First-principles data

Calculations on the (110) surface of Ga2GeS (space group I-42d) (15.8 Å film) with PBEsol yield a computed band gap of 0.87 eV.
With r2SCAN, we obtain for tetragonal La2Pd3RuGe4 (space group P-4m2) a cell parameter a of 4.302 Å and a lattice parameter c of 10.35 Å.
With r2SCAN, we obtain for gamma-CuTi-type TiAg a cell parameter a of 2.899 Å and a lattice parameter c of 8.158 Å. As measured, it has a = 4.11 Å (tP4).
Calculations on Mg substituting for Na in Cs2NaCoF6 (space group R-3m) (1 in 4) with r2SCAN yield a cell parameter a of 6.209 Å, a lattice parameter c of 29.90 Å, an avg. dopant–NN distance (6 neighbors) of 2.043 Å and an atomic volume change ΔΩ/Ω_0 of -1.915 %.
With SCAN+rVV10, we obtain for the orthorhombic CuGe3As4(110) surface (space group Pmn2_1) (10.4 Å slab) (remark: doubtful: it includes the strain energy of another functional's geometry) an E_surf of 0.60 J/m2.
With rVV10, we obtain for orthorhombic WS2 (space group Pmn2_1) a cell volume per atom of 19.0 Å3/atom. When WS2 (R3m) is measured, the volume is 17.74 Å³/atom (diffraction).
Calculations on rhombohedral LiSnS2 (space group R-3m) with r2SCAN yield a cell volume per atom of 19.4 Å3/atom.
With vdW-DF, we obtain for a neutral N interstitial in Ba3In3Ga2 (space group P63/mmc) (32-atom cell) a D(E) averaged from about 0.4 eV below to about 0.4 eV above E_F of 0.495 states/eV per atom.
Calculations on the Heusler NbNi2Sn(110) surface (10.8 Å slab) with GAM yield an E_vac − E_F of 4.36 eV.
Calculations on Sb substituting for Zr in AlB2-type ZrB2 (space group P6/mmm) (1 in 8) with SOGGA yield a D(E) averaged from about 0.4 eV below to about 0.4 eV above E_F of 0.162 states/eV per atom.
Calculations on tetragonal Ta2W3 (space group P4/mmm) with EAM (force field) yield a bulk modulus B of 255 GPa.
With DD-RSH-CAM, we obtain for a neutral Cd vacancy (V_Cd) (site 2 of 3) in monoclinic MgCd3S3Se (space group Pm) (32-site supercell) a computed largest spacing between adjacent energy levels near the Fermi level of 2.807 eV and a computed HOMO-LUMO gap of 2.807 eV.
With r²SCAN+rVV10, we obtain for tetragonal Zr5Fe4Co (space group P4/mmm) a net magnetic moment μ of 0.36 μ_B/atom.
With HSE06, we obtain for a neutral O vacancy (site 1 of 4) in MgZn3Si2O8 (space group C2) (28-atom cell) a computed largest spacing between adjacent energy levels near the Fermi level of 4.179 eV and a computed HOMO-LUMO gap of 4.179 eV.
Calculations on the (010) surface of TaWMo2 (space group Imm2) (9.0 Å film) with vdW-DF-cx (remark: doubtful: it includes the strain energy of another functional's geometry) yield an E_surf of 3.46 J/m2.
With PBEsol, we obtain for the hexagonal Ag5Se(10-10) surface (space group P-62m) (17.5 Å slab) an E_surf of 0.82 J/m2.
With LDA, we obtain for Mg substituting for Ge in β-Ge3N4 (space group P63/m) (1 in 12) (remark: doubtful: the moment doesn't fit the electron count, so bands are partly filled on this k-mesh) a total spin moment m_s of the cell of 1.452 μB and a largest local magnetic moment (spin contribution) of 0.181 μB.
Calculations on the tetragonal Ca2MgAu(110) surface (space group P4/mmm) (10.2 Å slab) with r2SCAN yield an E_surf of 0.64 J/m2.
Calculations on the tetragonal AcOBr(100) surface (space group P4/nmm) (10.7 Å slab) with HSE12 yield a computed band gap of 5.08 eV.
With TASK, we obtain for a (100) film of BaRuZnP (about 8 Å thick (on the ordered crystal's own axes)) an E_vac − E_F of 2.19 eV.
Calculations on rhombohedral Zr2Ti4NbN7 (space group R-3m) with PET-OMAD-S (machine-learned potential) yield a single-crystal elastic constant C44 of 189.9 GPa and a Poisson's ratio (Voigt–Reuss–Hill average) of 0.264.
With r2SCAN, we obtain for the (100) surface of Ru3Ir (space group Pmmn) (4.3 Å film) an E_surf of 2.73 J/m2.
Calculations on a (010) film of Nb2C (about 8 Å thick, with Zr for the outermost Nb) with r2SCAN yield an E_vac − E_F of 2.94 eV.
Calculations on monoclinic MgAl2Se2S2 (space group C2) with HSE06 yield a computed band gap of 3.57 eV.
Calculations on a 2D sheet of rhombohedral Zr3VTe8 (space group R-3m) (2-layer slab) with r2SCAN (remark: doubtful: the cells may be in different spin or electronic states, so their differences needn't come from the stated change) yield a net magnetic moment μ of 0.14 μ_B/atom.
Calculations on tetragonal Mg2Pt4Pd2B (space group I4/mmm) with r²SCAN+rVV10 yield an E_f of -0.67 eV atom⁻¹.
With LDA, we obtain for the tetragonal Hf2CuGa2(100) surface (space group P4/mbm) (9.5 Å slab) (remark: doubtful: it includes the strain energy of another functional's geometry) an E_surf of 2.30 J/m2.
With r2SCAN, we obtain for the (10-10) surface of V5Cr (space group P63/mmc) (4.3 Å film) a computed band gap of 0.00 eV.
Calculations on neutral Re on the Nb site (Re_Nb) (site 2 of 2) in orthorhombic Nb2MoReSe8 (space group Pmm2) (24-atom simulation cell, with respect to the elemental phases) with HSE06 (remark: doubtful: it includes the strain energy of another functional's geometry) yield an E_f of 1.06 eV.
Calculations on orthorhombic SrCa2Te3 (space group Immm) with r²SCAN+D3(BJ) (remark: doubtful) yield an average electron effective mass of 0.35 m_e.
Calculations on an Au-on-Pb substitution (Au_Pb) in orthorhombic PbZrO3 (space group Imma) (1 out of 8) with r2SCAN yield a substitution energy of 4.50 eV.
Calculations on tetragonal Ti2Co2Pd (space group P4/mbm) with BEEF-vdW yield a computed band gap of 0.00 eV.